[DFT (r2SCAN)] Ag3In(PO4)2 in C2/m: mass density = 5.90 g cm⁻³, E_compound − E_competing phases = 5 meV atom⁻¹, cohesive energy E_c = 4.56 eV/atom
[G0W0 from r²SCAN, before the exciton] LiMg2AlTe4 in I-42m: calculated E_g (G0W0, no excitonic correction) = 4.08 eV
[DFT (r2SCAN)] In2AlO4 in C2/m: ΔE_f = -2.19 eV/atom
[r²SCAN+rVV10] LaCrNbO7 in P-1, no spin: calculated min. direct gap = 2.88 eV
[DFT (r2SCAN)] Rh5AuC4 in #11: mass density = 10.04 g cm⁻³, E_compound − E_competing phases = 115 meV atom⁻¹, cohesive energy E_c = 5.99 eV/atom, density of states at the Fermi energy = 0.73 per eV per atom
[DFT (r2SCAN)] Ca3Sc2Si3O12 in Ia-3d: r2SCAN high-frequency relative permittivity = 3.33
[DFT (r2SCAN)] Al2AsP in #115, (112) face: surface energy γ = 0.94 J/m²
[r²SCAN+rVV10] NbAsO3 in #2: ΔE_f = -2.22 eV/atom
[DFT (r2SCAN)] ScW2N5 in P-3: mass density = 6.87 g cm⁻³, E_compound − E_competing phases = 46 meV atom⁻¹, cohesive energy E_c = 6.34 eV/atom, density of states at the Fermi energy = 0.18 per eV per atom
[DFT (r2SCAN)] NiCuP in P-62m: centroid of the occupied nickel d states = -2.73 eV
[r²SCAN+rVV10] RhTaMoO7 in #1, NSP calculation: calculated energy gap = 0.89 eV
[DFT (r2SCAN)] TiMn2 in #166: modulus of rigidity (G) = 93 GPa, E = 192 GPa [measured: TiMn2 (P63/mmc): Young's modulus = 217 GPa (micro-indentation at room temperature)]
[r²SCAN+U] Cu2FeAlO4 in #166: calculated energy gap = 1.35 eV
[r²SCAN+U] Cu2MoO5 in #14: mass density = 4.68 g cm⁻³, E_compound − E_competing phases = 35 meV atom⁻¹
[r²SCAN+rVV10] Al2MoTe4 in #12: atomic volume = 33.0 Å³/atom
[r²SCAN+rVV10] ZnSi2Bi2 in #141: net spin moment = 0.00 Bohr magnetons per atom
[DFT (r2SCAN)] Li3PdTe2 in #71: atomic volume = 22.5 Å³/atom
[DFT (r2SCAN)] SrSn2Se5 in #193 (remark: the magnetic order is undecided): net spin moment = 0.03 Bohr magnetons per atom
[DFT (r2SCAN)] SrTi2Si2 in #139: mass density = 3.79 g cm⁻³, cohesive energy E_c = 4.60 eV/atom, density of states at the Fermi energy = 0.443 per eV per atom
[DFT (r2SCAN)] WReB4 in #187: atomic volume = 9.3 Å³/atom
[DFT (r2SCAN)] Y2Fe3CoGe4 in #21: mass density = 6.98 g cm⁻³, cohesive energy E_c = 4.71 eV/atom, density of states at the Fermi energy = 0.323 per eV per atom
[DFT (r2SCAN)] MoMn3C2 in #164: mass density = 6.96 g cm⁻³, E_compound − E_competing phases = 34 meV atom⁻¹, cohesive energy E_c = 5.16 eV/atom, density of states at the Fermi energy = 0.52 per eV per atom
[DFT (r2SCAN)] Hf4Mn5NiSi2 in Amm2: largest site-resolved magnetic moment = 2.81 μB, saturation magnetization = 0.34 T, magnitude of the spin polarisation P at the Fermi energy = 9 %, min(E_non-FM) − E_FM = -47 meV per magnetic atom
[PET-MAD, by classical dynamics] V3BC2 in #5, temperature: 1600: average coefficient of linear thermal expansion between 300 K and 1600 K from MD simulations using a universal machine-learning potential = 8.2 ppm/K